nickel monoaluminide in R-3m by GGA-PBEsol (remark: doubtful: it includes the strain energy of another functional's geometry) => energy relative to the P213 phase 230.5 meV/atom
strontium zinc tungstate in P2_1/c, +1.5% strain applied along the [010] axis by GGA-PBEsol => computed lowest direct band-gap energy E_dir 3.153 eV
NbSn2S3Se3 in P3m1, -1.5% isotropic strain within the (0001) plane by r2SCAN+rVV10 (remark: doubtful: it includes the strain energy of another functional's geometry) => E_strained − E_unstrained 9.510 meV/atom
ordered AlP0.2Sb0.8 in R3m by SCAN => computed lowest direct band-gap energy E_dir 0.497 eV
GeSe, sheet by LDA => E_vac − E_CBM 4.5 eV
ordered In0.25Ga0.5Al0.25Sb in Cm, 3 GPa by GGA-PBE (remark: doubtful: the gap is so narrow that the bands may be crossed or inverted) => computed lowest direct band-gap energy E_dir 0.036 eV
AgLi7O4 in Cm, in the NaLi7O4 lattice by GGA-PBEsol => mean nearest-neighbour (NN) spacing 1.937 Å, ⟨d_NN⟩ (Ag site, 10-fold coordination) 2.413 Å
NiPtAg6Cu8 in Pm, +1.2% biaxial strain in the (010) plane by GGA-PBEsol (remark: doubtful) => E_strained − E_unstrained 2.808 meV/atom
Ba2ZrSi2O8 in P4bm by TPSS => computed bandgap 4.7 eV
InBPSb in R3m by GGA-PBEsol => lowest zone-centre optic mode frequency (negative when imaginary) 62.74 cm^-1
Mn5Ge3 in P6_3/mcm by GGA-PBE => density 7.455 g cm⁻³, mean nearest-neighbour (NN) spacing 2.466 Å, cell parameter a 7.139 Å, length of lattice vector c 4.972 Å, ⟨d_NN⟩ (Ge site, 11-fold coordination) 2.621 Å [experimental value: a = 7.17, c = 5.04 Å (polycrystal)]
ordered CdTe0.25S0.75 in P-43m, +2.4% strain applied along the [111] axis by GGA-PBEsol => mean atomic volume 27 A^3/atom
cubic perovskite BTO, +1.5% strain applied along the [110] axis by rigid-ion Morse (force field) => mean atomic volume 13 A^3/atom [experimental value: unstrained BaTiO3 (Pm-3m): volume 13.61 Å³/atom (diffraction)]
Hf3Nb3Al2C4 in P3m1, 2 GPa by GGA-PBE => average DOS within approximately ±0.4 eV of the Fermi level 0.313 states/eV per atom
ordered PbTe0.5S0.5 in Imma, in the In2TeS lattice by GGA-PBEsol => mean nearest-neighbour (NN) spacing 2.958 Å, average distance from the Pb site to the atoms in its nearest-neighbour shell 3.257 Å
ordered Hf0.5Ti0.5PtS4 in C2/m, in the HfTiSn2S8 lattice by HSE => computed lowest direct band-gap energy E_dir 1.525 eV